Task: estimate the HSEsol result for a (110)-oriented surface of chalcopyrite-type zinc tin antimonide (film 4.4 angstroms in thickness).
Answer: calculated smallest direct gap 1.325 eV
When bulk ZnSnSb2 (I-42d) is measured, the band gap is 0.4 eV.